Calculated properties

Cs2AgCrCl6 (space group P-3m1) (+1% uniaxial strain along [11-20]) was studied in PBE, where its volume per atom equals 31.5 A^3/atom. Within r2SCAN, ZnMg$_{3}$Se$_{4}$ (space group P3m1) is found to have a volume per atom of 25.3 A^3/atom. Within PET-OMat-S (machine-learned potential), B2 PdTi is found to have a volume per atom of 16.0 A^3/atom. As measured, it has a volume of 16.08 Å³/atom (diffraction). Within PBEsol, Tl (space group P6$_{3}$/mmc) is found to have a volume per atom of 28.7 A^3/atom. As measured, Tl (P63/mmc) has a volume of 28.57 Å³/atom (297 K, diffraction). MoTiN$_{2}$ (space group P3m1) was studied in PBE, where its volume per atom equals 12.0 A^3/atom. Within GFN1-xTB (tight binding), Ga$_{2}$InN$_{3}$ (space group Cm) (-2% uniaxial deformation along [010]) is found to have a volume per atom of 14.0 A^3/atom. A15 GaMo$_{3}$ (space group Pm-3n) (4.5 GPa) was studied in LDA, where its volume per atom equals 14.4 A^3/atom. As measured, GaMo3 (Pm-3n) at ambient pressure has a volume of 15.06 Å³/atom (30 K, diffraction). PtTl4 (space group Im-3m) (at 4 GPa) was studied in PET-OMAD-S (machine-learned potential), where its volume per atom equals 26.1 A^3/atom. Within PET-MAD-S 1.6 (machine-learned potential), GaIn$_{3}$Se$_{4}$ (space group I-42m) is found to have a volume per atom of 27.3 A^3/atom. W$_{4}$S$_{3}$Se$_{4}$Te (space group P3m1) was studied in GFN1-xTB (tight binding), where its volume per atom equals 18.1 A^3/atom. SnSe$_{2}$ (space group P6$_{3}$/mmc) was studied in optB88-vdW, where its volume per atom equals 26.6 A^3/atom. Experimentally, SnSe2 (P-3m1) has a volume of 25.74 Å³/atom (diffraction). CO2 (space group C2221) was studied in PBE, where its volume per atom equals 8.2 A^3/atom. Measurements on CO2 (Pa-3) find a volume of 14.82 Å³/atom (150 K, diffraction). Within PET-OMAD-S (machine-learned potential), Al$_{4}$N$_{3}$P (space group P-43m) is found to have a volume per atom of 12.7 A^3/atom. TaMoAs$_{3}$ (space group C2/m) (-1% uniaxial deformation along [100]) was studied in PBE, where its volume per atom equals 18.3 A^3/atom. AlB$_{4}$As$_{5}$ (space group R3m) was studied in PET-MAD-S 1.6 (machine-learned potential), where its volume per atom equals 15.3 A^3/atom. CoNi3Cu8 (space group Pm-3m) was studied in PBEsol, where its volume per atom equals 13.2 A^3/atom. Within r2SCAN, GaIn$_{2}$Sb$_{3}$ (space group I-4m2) is found to have a volume per atom of 33.1 A^3/atom. Within LDA, R8 Si (space group R-3) is found to have a volume per atom of 17.6 A^3/atom. In the lab, Si (Fd-3m) shows a volume of 20.02 Å³/atom (298 K, diffraction). TiVO4 (space group P21/c) (-0.5% biaxial strain in the (001) plane) was studied in r2SCAN, where its volume per atom equals 10.1 A^3/atom. Within GFN1-xTB (tight binding), In$_{8}$P$_{6}$AsSb (space group Cm) is found to have a volume per atom of 27.5 A^3/atom. Within MACE-MPA-0 (machine-learned potential), SbAlP$_{2}$ (space group P-4m2) is found to have a volume per atom of 24.7 A^3/atom. Within MACE-MPA-0 (machine-learned potential), rutile SnO$_{2}$ (space group P4$_{2}$/mnm) (-0.8% uniaxial deformation along [001]) is found to have a volume per atom of 12.5 A^3/atom. Measurements on unstrained SnO2 (P42/mnm) find a volume of 11.91 Å³/atom (diffraction). Within PET-OMAD-S+D3(BJ) (machine-learned potential), TlGaSSe (space group P-6m2) (+2% uniaxial strain along [1-100]) is found to have a volume per atom of 24.4 A^3/atom. Within PBEsol, SnGe (space group F-43m) is found to have a volume per atom of 30.2 A^3/atom. Hf2Ti2AlN3 (space group P63/mmc) was studied in PET-MAD-S 1.6 (machine-learned potential), where its volume per atom equals 12.5 A^3/atom. Within PBE, Ni$_{3}$CoO$_{4}$ (space group Cmmm) (+2% uniaxial deformation along [001]) is found to have a volume per atom of 9.5 A^3/atom. In$_{4}$PAs$_{2}$Sb (space group Pmm2) was studied in PBE, where its volume per atom equals 30.4 A^3/atom. PbSiGe$_{2}$ (space group Pmm2) (+1.6% uniaxial deformation along [100]) was studied in PBE, where its volume per atom equals 27.7 A^3/atom. Nb$_{3}$TaP$_{4}$ (space group C2) (-1.5% equibiaxial strain in (001)) was studied in PET-OMat-S (machine-learned potential), where its volume per atom equals 15.7 A^3/atom. GaYBa$_{2}$S$_{5}$ (space group Cmc2$_{1}$) (-1% equibiaxial strain in (010)) was studied in PBEsol, where its volume per atom equals 25.2 A^3/atom. Within rev-vdW-DF2, Sc$_{2}$SeTe$_{2}$ (space group R-3m) is found to have a volume per atom of 26.9 A^3/atom. VTaTi$_{2}$Si$_{8}$ (space group C222) was studied in rev-vdW-DF2, where its volume per atom equals 13.9 A^3/atom.